Calculated properties

1. YAs in Fm3̄m, No. 225, with the lattice vectors of YSb: BLYP near-Fermi-level density of states (DOS, window half-width ≈ 0.2 eV) 0.057 states/eV per atom
2. ZrWGe2 in P-6m2: PBEsol near-Fermi-level density of states (DOS, window half-width ≈ 0.2 eV) 0.873 states/eV per atom, mean magnitude of the group velocity on the Fermi surface 3.759 10⁵ m/s, orientationally averaged unscreened plasma frequency 4.568 eV, in-plane Drude plasma frequency 4.476 eV, bare c-axis plasma frequency ωp,c 4.747 eV, ρ0λ averaged over transport directions 10.32 10⁻¹⁶ Ω m²
3. B19 TiPt in Pmma, No. 51, with the lattice vectors of MoPt: PBE near-Fermi-level density of states (DOS, window half-width ≈ 0.2 eV) 0.982 states/eV per atom, mean magnitude of the group velocity on the Fermi surface 3.317 10⁵ m/s
4. InRh in Pm3̄m, No. 221, with the lattice vectors of YRh: r2SCAN near-Fermi-level density of states (DOS, window half-width ≈ 0.2 eV) 0.660 states/eV per atom, mean magnitude of the group velocity on the Fermi surface 3.686 10⁵ m/s, orientationally averaged unscreened plasma frequency 4.314 eV, ρ0λ averaged over transport directions 13.48 10⁻¹⁶ Ω m²
5. hcp Hf in P6₃/mmc, No. 194, (0001) plane strained biaxially by +2%, remaining dimensions unchanged: PBE near-Fermi-level density of states (DOS, window half-width ≈ 0.2 eV) 0.776 states/eV per atom, mean magnitude of the group velocity on the Fermi surface 4.087 10⁵ m/s, strain-induced change in total energy 13.88 meV per atom, mean in-plane stress σ∥ (positive = tensile) 4.648 GPa
6. rock-salt HfC in Fm3̄m, No. 225: MS2 near-Fermi-level density of states (DOS, window half-width ≈ 0.2 eV) 0.132 states/eV per atom
7. AlB2-type ScB₂ in P6/mmm, No. 191, shear strain of +3% between the [112̄0] and [0001] directions: PBEsol near-Fermi-level density of states (DOS, window half-width ≈ 0.2 eV) 0.307 states/eV per atom, mean magnitude of the group velocity on the Fermi surface 6.059 10⁵ m/s, orientationally averaged unscreened plasma frequency 5.662 eV, ρ0λ averaged over transport directions 9.705 10⁻¹⁶ Ω m², strain-induced change in total energy 5.337 meV per atom, τ_shear 5.851 GPa
8. D022 VAl3 in I4/mmm, +3% biaxial strain in the (001) plane: r2SCAN (remark: doubtful) near-Fermi-level density of states (DOS, window half-width ≈ 0.2 eV) 0.175 states/eV per atom
9. C15 SrPt₂: LDA+SOC near-Fermi-level density of states (DOS, window half-width ≈ 0.2 eV) 0.677 states/eV per atom
10. Al3N2P in P3m1: PBEsol near-Fermi-level density of states (DOS, window half-width ≈ 0.2 eV) 0.124 states/eV per atom, GH 54.74 GPa, polycrystalline Young's modulus (Hill) 143.8 GPa, C11 193.6 GPa, C12 65.01 GPa, C13 92.58 GPa
11. Pt: r2SCAN near-Fermi-level density of states (DOS, window half-width ≈ 0.2 eV) 1.741 states/eV per atom, mean magnitude of the group velocity on the Fermi surface 4.296 10⁵ m/s, orientationally averaged unscreened plasma frequency 8.851 eV, ρ0λ averaged over transport directions 3.612 10⁻¹⁶ Ω m²; vs expt.: plasma energy = 5.15 eV (Drude fit by eye to infrared optical constants)
12. D022-TiGa₃: PBE near-Fermi-level density of states (DOS, window half-width ≈ 0.2 eV) 0.356 states/eV per atom, mean magnitude of the group velocity on the Fermi surface 5.553 10⁵ m/s
13. ScPd₂Al in Fm3̄m, No. 225, with the lattice vectors of ScPd₂Sn: LDA near-Fermi-level density of states (DOS, window half-width ≈ 0.2 eV) 0.499 states/eV per atom, mean magnitude of the group velocity on the Fermi surface 6.263 10⁵ m/s
14. NbAs in P6̄m2, No. 187: PBEsol+SOC near-Fermi-level density of states (DOS, window half-width ≈ 0.2 eV) 0.199 states/eV per atom, mean magnitude of the group velocity on the Fermi surface 3.203 10⁵ m/s
15. bcc Cr, at a pressure of 8 GPa: r2SCAN near-Fermi-level density of states (DOS, window half-width ≈ 0.2 eV) 0.602 states/eV per atom, mean magnitude of the group velocity on the Fermi surface 5.834 10⁵ m/s
16. TaW₃ in Pm3̄m, No. 221: optB86b-vdW near-Fermi-level density of states (DOS, window half-width ≈ 0.2 eV) 1.396 states/eV per atom, mean magnitude of the group velocity on the Fermi surface 3.477 10⁵ m/s